At the r2SCAN level, HfCo2 (space group Fd-3m) (at 3 GPa) shows a D(E) averaged from about 0.2 eV below to about 0.2 eV above EF of 1.290 states/eV per atom. According to LDA, LaPb2PS6 (space group C2/m, #12) (remark: doubtful: the average over energy may be far from the value at the Fermi level itself, and can even change the other way) has a D(E) averaged from about 0.2 eV below to about 0.2 eV above EF of 0.223 states/eV per atom. According to r2SCAN, PbSiGe2 (space group P3m1, #156) (uniaxial strain ∥ [0001]: -2.25%) has a D(E) averaged from about 0.2 eV below to about 0.2 eV above EF of 0.086 states/eV per atom, an E_strain of 4.951 meV atom⁻¹ and a uniaxial stress σ (positive in tension) of -2.710 GPa. At the PBE+SOC level, a sheet of LiTa2S4 shows a D(E) averaged from about 0.2 eV below to about 0.2 eV above EF of 0.358 states/eV per atom. According to optB86b-vdW, MoTaC2 (space group P4/mmm, #123) has a D(E) averaged from about 0.2 eV below to about 0.2 eV above EF of 0.469 states/eV per atom and an avg. Fermi velocity vF of 6.755 10⁵ m/s. According to PBEsol, beta′-AgZn has a D(E) averaged from about 0.2 eV below to about 0.2 eV above EF of 0.240 states/eV per atom, an avg. Fermi velocity vF of 14.13 10⁵ m/s, a Voigt–Reuss–Hill shear modulus of 28.36 GPa, an E_Hill of 78.68 GPa, a C11 of 124.9 GPa and a C12 of 112.3 GPa. Experiment gives it a C11 of 101.9 GPa (ultrasonic pulse-echo data of Matsuo 1980). At the vdW-DF-cx level, Cr2WTiC2 (space group P4mm, #99) (uniaxially strained by +1.5% along [110], zero transverse strain) shows a D(E) averaged from about 0.2 eV below to about 0.2 eV above EF of 0.602 states/eV per atom. At the PBE+D3(BJ) level, Al3Cu (space group P-3m1, #164) shows a D(E) averaged from about 0.2 eV below to about 0.2 eV above EF of 0.337 states/eV per atom and an avg. Fermi velocity vF of 10.02 10⁵ m/s. At the PBEsol level, Cr2Si (space group P-3m1) (remark: doubtful) shows a D(E) averaged from about 0.2 eV below to about 0.2 eV above EF of 0.755 states/eV per atom, a spin polarization P close to the Fermi level of -41.86 % and a maximum local spin moment of 1.672 μ_B. According to PBE, Ni6NbTa (space group Pmm2, #25) (biaxially strained by +0.75% in the (100) plane) has a D(E) averaged from about 0.2 eV below to about 0.2 eV above EF of 0.656 states/eV per atom, an E_strain of 1.602 meV atom⁻¹ and a mean in-plane stress (negative in compression) of 2.862 GPa. According to PBE, Zr2Ge2TeO (space group P4mm) (at 7.5 GPa) (remark: doubtful: the average over energy may be far from the value at the Fermi level itself, and can even change the other way) has a D(E) averaged from about 0.2 eV below to about 0.2 eV above EF of 0.162 states/eV per atom. At the rev-vdW-DF2 level, Hf3S2Se3Te (space group P3m1, #156) (remark: doubtful) shows a D(E) averaged from about 0.2 eV below to about 0.2 eV above EF of 0.137 states/eV per atom. According to PBEsol, B2 IrLu (space group Pm-3m, #221) (remark: doubtful) has a D(E) averaged from about 0.2 eV below to about 0.2 eV above EF of 0.200 states/eV per atom and an avg. Fermi velocity vF of 2.328 10⁵ m/s. At the optB88-vdW level, Ni2Pt3CoFe2 (space group Pmmm, #47) shows a D(E) averaged from about 0.2 eV below to about 0.2 eV above EF of 0.683 states/eV per atom, a spin polarization P close to the Fermi level of -44.08 % and a maximum local spin moment of 2.929 μ_B. At the PBEsol level, Pb4Pd (space group Ccce, #68) (uniaxial strain ∥ [010]: +1%) (remark: doubtful) shows a D(E) averaged from about 0.2 eV below to about 0.2 eV above EF of 0.507 states/eV per atom and an E_strain of 0.161 meV atom⁻¹. According to RPBE, hcp Mg (space group P63/mmc) has a D(E) averaged from about 0.2 eV below to about 0.2 eV above EF of 0.438 states/eV per atom and an avg. Fermi velocity vF of 9.322 10⁵ m/s. According to PBE, VPtTe4 (space group P2/m) has a D(E) averaged from about 0.2 eV below to about 0.2 eV above EF of 0.553 states/eV per atom, a spin polarization P close to the Fermi level of 44.33 % and a maximum local spin moment of 2.059 μ_B. According to LDA, iron sesquioxide (space group R-3c, #167) (biaxially strained by -3% in the (0001) plane) has a D(E) averaged from about 0.2 eV below to about 0.2 eV above EF of 0.775 states/eV per atom, a spin polarization P close to the Fermi level of -96.64 % and a maximum local spin moment of 0.908 μ_B. In experiments on unstrained Fe2O3 (α, corundum, R-3c), the ordered moment is 5 μB (for Fe, approximate, neutron diffraction). At the r2SCAN level, TaHfCN (space group P3m1, #156) shows a D(E) averaged from about 0.2 eV below to about 0.2 eV above EF of 0.618 states/eV per atom and an avg. Fermi velocity vF of 3.279 10⁵ m/s. According to PBE+D3(BJ), GaB3N3As (space group Cm, #8) (constrained to the GaB3N3P lattice) (remark: doubtful) has a D(E) averaged from about 0.2 eV below to about 0.2 eV above EF of 0.065 states/eV per atom. At the rev-vdW-DF2 level, hafnium ditelluride (space group P-3m1, #164) (uniaxial strain ∥ [0001]: -1.2%) shows a D(E) averaged from about 0.2 eV below to about 0.2 eV above EF of 0.243 states/eV per atom, an avg. Fermi velocity vF of 4.135 10⁵ m/s, an E_strain of 0.466 meV atom⁻¹ and a uniaxial stress σ (positive in tension) of -0.431 GPa. According to WC, Cu3Co (space group Cmme, #67) has a D(E) averaged from about 0.2 eV below to about 0.2 eV above EF of 0.589 states/eV per atom, a spin polarization P close to the Fermi level of -46.82 % and a maximum local spin moment of 1.712 μ_B. At the r2SCAN level, KCrAs (space group P4/nmm) shows a D(E) averaged from about 0.2 eV below to about 0.2 eV above EF of 0.667 states/eV per atom and a maximum local spin moment of 2.874 μ_B. At the r2SCAN level, WNbIrPt (space group Pmm2) (on the lattice of WMoIrPt) shows a D(E) averaged from about 0.2 eV below to about 0.2 eV above EF of 0.636 states/eV per atom and an avg. Fermi velocity vF of 4.717 10⁵ m/s.